Calculated properties

Sc8As3SeS4 [R-3m]; r²SCAN; cell volume per atom: 19 Å³/atom
NaMg4P3 [R-3m]; r²SCAN; cell volume per atom: 21 Å³/atom
Sc4PdGa3 [Pmm2, #25]; r²SCAN; cell volume per atom: 19 Å³/atom
C10H16N6S [P-1, #2]; r2SCAN+rVV10; cell volume per atom: 9 Å³/atom
chalcopyrite-ordered GaSb0.5As0.5; r2SCAN+rVV10; cell volume per atom: 25 Å³/atom
LiBa3Ru2O9 [Cmcm, #63]; r²SCAN; cell volume per atom: 14 Å³/atom; vs measured: LiBa3Ru2O9 (P63/mmc): volume = 13.65 Å³/atom (293 K, diffraction)
Tl3YSb2Te6 [C2/m, #12]; r2SCAN+rVV10; cell volume per atom: 34 Å³/atom
AlGeBr5 [Cc, #9]; r2SCAN+rVV10; cell volume per atom: 33 Å³/atom
Ni7GaBi2As2 [I4/mmm, #139]; r²SCAN; cell volume per atom: 16 Å³/atom
LaCuGa4 [Cmcm, #63]; r²SCAN; cell volume per atom: 19 Å³/atom
Mg4CoSn [Immm, #71]; r²SCAN; cell volume per atom: 21 Å³/atom
VB3 [R-3m, #166]; r²SCAN; cell volume per atom: 8 Å³/atom
MnIn4SnS8 [R3m, #160]; r²SCAN; cell volume per atom: 23 Å³/atom
Au4ZnAl2 [Pbam]; r²SCAN; cell volume per atom: 18 Å³/atom
PbAm2Si2S8 [Cc, #9]; r²SCAN; cell volume per atom: 24 Å³/atom
CoPdPt2 [P4/mmm]; r²SCAN; cell volume per atom: 14 Å³/atom
Ni2Pt5B4 [C2/m]; r²SCAN; cell volume per atom: 12 Å³/atom
CaRh2Al2 [P4/nmm, #129]; r²SCAN; cell volume per atom: 18 Å³/atom
RbEuBr3 [I4/mcm]; r2SCAN+rVV10; cell volume per atom: 38 Å³/atom
Ni15Al4Sn [P4/mmm, #123]; r²SCAN; cell volume per atom: 11 Å³/atom
C10H12AgN7O3 [P-1, #2]; r2SCAN+rVV10; cell volume per atom: 10 Å³/atom
BaNbS3 [P63/mmc]; r²SCAN; cell volume per atom: 24 Å³/atom
Mg2AgZnGa [P2_1/m, #11]; r²SCAN; cell volume per atom: 18 Å³/atom
Na2PuF6 [Immm, #71]; r2SCAN+U; cell volume per atom: 14 Å³/atom